First-principles data

WN (space group #186), -3.6% biaxial (0001) strain at constant perpendicular cell length by PBE → N(E) within ~0.2 eV of EF 0.615 states/eV per atom, mean Fermi speed 4.311 10⁵ m/s, strain energy Es 64.15 meV/atom, ⟨σ∥⟩ (tension positive) -25.98 GPa
BaLaFeTiO6 (space group F-43m) by SCAN (remark: doubtful: the run may have ended in a false, metastable or unconverged electronic or spin state) → N(E) within ~0.2 eV of EF 0.674 states/eV per atom, near-EF spin polarization -44.37 %, largest atomic spin magnetic moment 1.936 Bohr magnetons
Mo₅Ta (space group #65) by SCAN (remark: doubtful: the average over energy may be far from the value at the Fermi level itself, and can even change the other way) → N(E) within ~0.2 eV of EF 0.508 states/eV per atom
MoNbSe₂S₂ (space group #156), under uniaxial strain of -1.5% in the [11̄00] direction by rev-vdW-DF2 → N(E) within ~0.2 eV of EF 0.472 states/eV per atom
Sn₂InAgLi₄ (space group #166) by PBE+D3(BJ) → N(E) within ~0.2 eV of EF 0.313 states/eV per atom
MoW₂N₃ (space group #187), under uniaxial strain of -1% in the [11̄00] direction by PBEsol → N(E) within ~0.2 eV of EF 0.535 states/eV per atom, strain energy Es 1.880 meV/atom, σ (uniaxial, tension positive) -5.605 GPa
In₂Ti₄CN (space group #164), uniaxially strained by +3% along [112̄0], zero transverse strain by PBEsol → N(E) within ~0.2 eV of EF 0.393 states/eV per atom, strain energy Es 10.65 meV/atom, σ (uniaxial, tension positive) 7.922 GPa
Ag2In3 (space group P-3m1) by PBE+D3(BJ) → N(E) within ~0.2 eV of EF 0.389 states/eV per atom
ordered ZrS₁.₅Se₀.₅ (space group #160), constrained to the Mo₂S₃Se lattice by optB88-vdW → N(E) within ~0.2 eV of EF 0.596 states/eV per atom
RhAl3 (space group P4/mmm) by PBEsol → N(E) within ~0.2 eV of EF 0.387 states/eV per atom
InAu₂Yb (space group #225), (111) in-plane biaxial strain of +1.5% by PBEsol (remark: doubtful) → N(E) within ~0.2 eV of EF 0.375 states/eV per atom, mean Fermi speed 9.858 10⁵ m/s
CrWP₂Cl₂ (space group #187), 1 GPa by LDA → N(E) within ~0.2 eV of EF 0.812 states/eV per atom
GaFeMo (space group #107), under uniaxial strain of +1.2% in the [001] direction by AM05 (remark: doubtful) → N(E) within ~0.2 eV of EF 0.713 states/eV per atom, mean Fermi speed 3.073 10⁵ m/s, strain energy Es 0.476 meV/atom, σ (uniaxial, tension positive) 1.325 GPa
Cu₂NiCo (space group #25), under uniaxial strain of +2% in the [100] direction by PBEsol → N(E) within ~0.2 eV of EF 0.923 states/eV per atom, near-EF spin polarization -56.18 %, largest atomic spin magnetic moment 1.679 Bohr magnetons
Nb₂SrPbO₆ (space group #123), constrained to the BaSrNb₂O₆ lattice by r²SCAN → N(E) within ~0.2 eV of EF 0.312 states/eV per atom
SrCu2Sb2 (space group P-4m2) by LDA → N(E) within ~0.2 eV of EF 0.343 states/eV per atom
PtPdGeSi (space group #99) by PBEsol (remark: doubtful: the run may have ended in a false, metastable or unconverged electronic or spin state) → N(E) within ~0.2 eV of EF 0.540 states/eV per atom, mean Fermi speed 3.369 10⁵ m/s
C54 TiSi₂ (space group #70) by PW91 → N(E) within ~0.2 eV of EF 0.361 states/eV per atom
Ta4N (space group Pm-3m) by AM05 → N(E) within ~0.2 eV of EF 0.670 states/eV per atom
NiPt (space group I41/amd) by PBE → N(E) within ~0.2 eV of EF 1.428 states/eV per atom, mean Fermi speed 2.557 10⁵ m/s, near-EF spin polarization -55.84 %, largest atomic spin magnetic moment 0.705 Bohr magnetons, polarization-averaged intraband plasma energy 5.223 eV, intraband plasma energy for polarisation parallel to the basal plane 5.481 eV; vs measured: Ni0.5Pt0.5 (alloy, Fm-3m): ordered moment = 0.28 μB (for Ni, magnetic diffuse neutron scattering)
YBaSiH (space group #187) by PBEsol (remark: doubtful) → N(E) within ~0.2 eV of EF 0.083 states/eV per atom
NiRu₆Mo₃ (space group #156), under uniaxial strain of +1.5% in the [11̄00] direction by PBEsol → N(E) within ~0.2 eV of EF 1.055 states/eV per atom, strain energy Es 2.572 meV/atom, σ (uniaxial, tension positive) 4.358 GPa
CaEu (space group #123) by r²SCAN (remark: not the ground state; doubtful) → N(E) within ~0.2 eV of EF 1.331 states/eV per atom, near-EF spin polarization 29.11 %
MnCuRbN₂ (space group #115) by vdW-DF-cx → N(E) within ~0.2 eV of EF 0.454 states/eV per atom, near-EF spin polarization 59.04 %, largest atomic spin magnetic moment 2.873 Bohr magnetons
Al₃AuHf₂ (space group #166), (112̄0) in-plane biaxial strain of +2.4% by vdW-DF-cx → N(E) within ~0.2 eV of EF 0.713 states/eV per atom, strain energy Es 17.14 meV/atom, ⟨σ∥⟩ (tension positive) 6.290 GPa
PtIrSi₂ (space group #11), (010) in-plane biaxial strain of +1% by PBE → N(E) within ~0.2 eV of EF 0.139 states/eV per atom
PtWTa₂Si₄ (space group #6) by r²SCAN → N(E) within ~0.2 eV of EF 0.537 states/eV per atom
NbTi₂Zr₂N₅ (space group #12), (001) in-plane biaxial strain of -3% by SCAN → N(E) within ~0.2 eV of EF 0.362 states/eV per atom
FeMnSe₂ (space group #115), (001) in-plane biaxial strain of -1.2% by r²SCAN → N(E) within ~0.2 eV of EF 0.393 states/eV per atom, mean Fermi speed 4.275 10⁵ m/s, near-EF spin polarization 19.80 %, largest atomic spin magnetic moment 2.551 Bohr magnetons
Tl₂CO (space group #156) by LDA → N(E) within ~0.2 eV of EF 0.223 states/eV per atom, mean Fermi speed 4.333 10⁵ m/s
NiIrGeSi (space group #6), -2.25% biaxial (001) strain at constant perpendicular cell length by PBEsol → N(E) within ~0.2 eV of EF 0.334 states/eV per atom, strain energy Es 21.42 meV/atom, ⟨σ∥⟩ (tension positive) -11.49 GPa
Co₃MoGeSi₃ (space group #146), 2 GPa by PBEsol → N(E) within ~0.2 eV of EF 0.736 states/eV per atom